Simulation summary

FeRuNbSc (#216) / DFT-r2SCAN (remark: without LO-TO splitting) / highest-frequency Γ mode without LO–TO splitting 283 cm-1
GaAgMg₂Te₄ (#121), +4.5% uniaxial strain along [001], other dimensions held / DFT-HSE06 (remark: without LO-TO splitting) / highest-frequency Γ mode without LO–TO splitting 248 cm-1
ZrMo₂O₈ (zirconium(IV) molybdate) (#31), +1% uniaxial strain along [010] / DFT-PBEsol (remark: without LO-TO splitting) / highest-frequency Γ mode without LO–TO splitting 998 cm-1
Mg2Zn3O5 (Cm), on the lattice of Cd2Zn3O5 / DFT-HSE06 (remark: without LO-TO splitting) / highest-frequency Γ mode without LO–TO splitting 522 cm-1
MoNiO₃ (#148), +2% biaxial strain in the (0001) plane, other dimensions held / DFT-r2SCAN (remark: without LO-TO splitting) / highest-frequency Γ mode without LO–TO splitting 623 cm-1
RbK₃Cl₄ (#65) / DFT-PBEsol (remark: without LO-TO splitting) / highest-frequency Γ mode without LO–TO splitting 152 cm-1
Pt₂Sn₃S₈Se₂ (#156), -0.5% uniaxial strain along [11-20] / r2SCAN+D3(BJ) (remark: without LO-TO splitting) / highest-frequency Γ mode without LO–TO splitting 366 cm-1
Cu₂BaSe₂ (#164) / DFT-PBEsol (remark: without LO-TO splitting) / highest-frequency Γ mode without LO–TO splitting 188 cm-1
chalcopyrite copper thiogallate (#122) / BEEF-vdW (remark: without LO-TO splitting) / highest-frequency Γ mode without LO–TO splitting 337 cm-1; vs observed: highest zone-centre phonon 372 cm⁻¹ (chalcopyrite, Raman spectroscopy)
ZnNbSc₂ (#123), -1.2% biaxial strain in the (100) plane / PET-OMat-S (machine-learned potential) (remark: without LO-TO splitting) / highest-frequency Γ mode without LO–TO splitting 228 cm-1
AgPt₂Ta (#139) / DFT-PBEsol (remark: without LO-TO splitting) / highest-frequency Γ mode without LO–TO splitting 190 cm-1
BAl₃Sb₄ (#160) / DFT-PBEsol (remark: without LO-TO splitting) / highest-frequency Γ mode without LO–TO splitting 543 cm-1
C₄N₆ (#64), at 6 GPa / vdW-DF3-opt1 (remark: without LO-TO splitting) / highest-frequency Γ mode without LO–TO splitting 2335 cm-1
ellisite (Tl₃AsS₃) (#160) / DFT-r2SCAN (remark: without LO-TO splitting) / highest-frequency Γ mode without LO–TO splitting 354 cm-1; vs observed: highest zone-centre phonon 357 cm⁻¹ (powder, 77 K, infrared absorption)
AlGa₂Mo (#139) / DFT-HSE06 (remark: without LO-TO splitting) / highest-frequency Γ mode without LO–TO splitting 325 cm-1
Cu2Sb-type manganese aluminum germanide (#129), at 15 GPa / PET-OMat-S (machine-learned potential) (remark: without LO-TO splitting) / highest-frequency Γ mode without LO–TO splitting 400 cm-1
Ni₄CaSiP₂ (#123) / DFT-HSE06 (remark: without LO-TO splitting) / highest-frequency Γ mode without LO–TO splitting 387 cm-1
Ba2ScSbO6 (Fm-3m), +2.25% biaxial strain in the (001) plane / N12 (remark: without LO-TO splitting) / highest-frequency Γ mode without LO–TO splitting 734 cm-1
Cu2GaTlS4 (I-42m) / MACE-MPA-0 (machine-learned potential) (remark: without LO-TO splitting) / highest-frequency Γ mode without LO–TO splitting 297 cm-1
Cd₃Mg₂Se₅ (#119) / DFT-r2SCAN (remark: without LO-TO splitting) / highest-frequency Γ mode without LO–TO splitting 316 cm-1
rhombohedral barium bismuth oxide, -0.8% uniaxial strain along [0001] / DFT-r2SCAN (remark: without LO-TO splitting) / highest-frequency Γ mode without LO–TO splitting 522 cm-1; vs observed: unstrained BaBiO3 (monoclinic distorted perovskite, C2/m): highest zone-centre phonon 570 cm⁻¹ (Raman scattering)
Ca2CoPtN (P4/mmm) / DFT-PBEsol (remark: without LO-TO splitting) / highest-frequency Γ mode without LO–TO splitting 918 cm-1
Cd₂RbCsP₂ (#99) / PET-MAD-S 1.6+D3(BJ) (machine-learned potential) (remark: without LO-TO splitting) / highest-frequency Γ mode without LO–TO splitting 248 cm-1
InMoHf₂ (#123), at 2 GPa / PET-OMat-S (machine-learned potential) (remark: without LO-TO splitting) / highest-frequency Γ mode without LO–TO splitting 192 cm-1